Computed values

CdRuPdIn (space group F-43m) by WC → atomic volume 16.6 Å^3/atom
SrZrO3 (space group P6_3/mmc) by rigid-ion Morse (force field) → atomic volume 15.2 Å^3/atom [experiment: SrZrO3 (Pnma): volume 13.79 Å³/atom (diffraction)]
ordered Sc0.4Ga0.6N (space group Imm2) by r2SCAN → atomic volume 12.5 Å^3/atom
MoPtNi2 (space group I-4m2) by r2SCAN → atomic volume 12.8 Å^3/atom
YLaAl2Si2 (space group P-3m1) by PET-OMAD-S (machine-learned potential) → atomic volume 21.0 Å^3/atom
CuAgGa2O4 (space group P2/m) by r2SCAN → atomic volume 11.5 Å^3/atom
HfO2 (space group P42/nmc), -1.5% biaxial strain in the (110) plane by PBEsol → atomic volume 10.6 Å^3/atom [experiment: unstrained HfO2 (P21/c): volume 11.53 Å³/atom (diffraction)]
TiO2-II (space group Pbcn), -1.5% equibiaxial strain in (001) by GFN1-xTB (tight binding) → atomic volume 9.0 Å^3/atom [experiment: unstrained TiO2 (P42/mnm): volume 10.39 Å³/atom (diffraction)]
Sn4Se5 (space group I4/m) by HSE06 → atomic volume 27.4 Å^3/atom
HfIn2Zn (space group I-4m2) by PET-OMat-S (machine-learned potential) → atomic volume 20.8 Å^3/atom
Ca3LaFe4C4 (space group I4mm) by vdW-DF3-opt1 → atomic volume 15.8 Å^3/atom
delafossite AgAlO2 (space group R-3m) by SevenNet-l3i5+D3(BJ) (machine-learned potential) → atomic volume 11.1 Å^3/atom [experiment: AgAlO2 (P63/mmc): volume 11.09 Å³/atom (diffraction)]
Ga6Se5S (space group P3m1) by PET-OMAD-S+D3(BJ) (machine-learned potential) → atomic volume 22.4 Å^3/atom
MgHg2S3 (space group Cc), +2.4% uniaxial strain along [010] by HSE06 → atomic volume 25.0 Å^3/atom
WPt2 (space group Immm), +1% biaxial strain in the (001) plane by HSE06 → atomic volume 15.2 Å^3/atom
CaAgIn2 (space group R3m) by PET-OMAD-S (machine-learned potential) → atomic volume 25.2 Å^3/atom
Zr3PdAu5Al3 (space group Imm2) by EAM (force field) → atomic volume 19.1 Å^3/atom
ordered Ag2PtIn0.5Al0.5 (space group P-6m2) by PBEsol → atomic volume 17.8 Å^3/atom
fcc Au by LDA → atomic volume 16.6 Å^3/atom [experiment: volume 16.88 Å³/atom (293 K, diffraction)]
ordered Cd0.75Zn0.25S (space group P-43m) by Stillinger-Weber (force field) → atomic volume 23.5 Å^3/atom
Ti4C2AsSe (space group P-6m2) by BEEF-vdW → atomic volume 13.5 Å^3/atom
SrRhZnAl2 (space group I4mm) by r2SCAN-L → atomic volume 20.0 Å^3/atom
TiSi3C4 (space group P3m1) by PET-OMAD-S (machine-learned potential) → atomic volume 11.0 Å^3/atom
YCo2BGe (space group I4mm) by PBEsol → atomic volume 13.1 Å^3/atom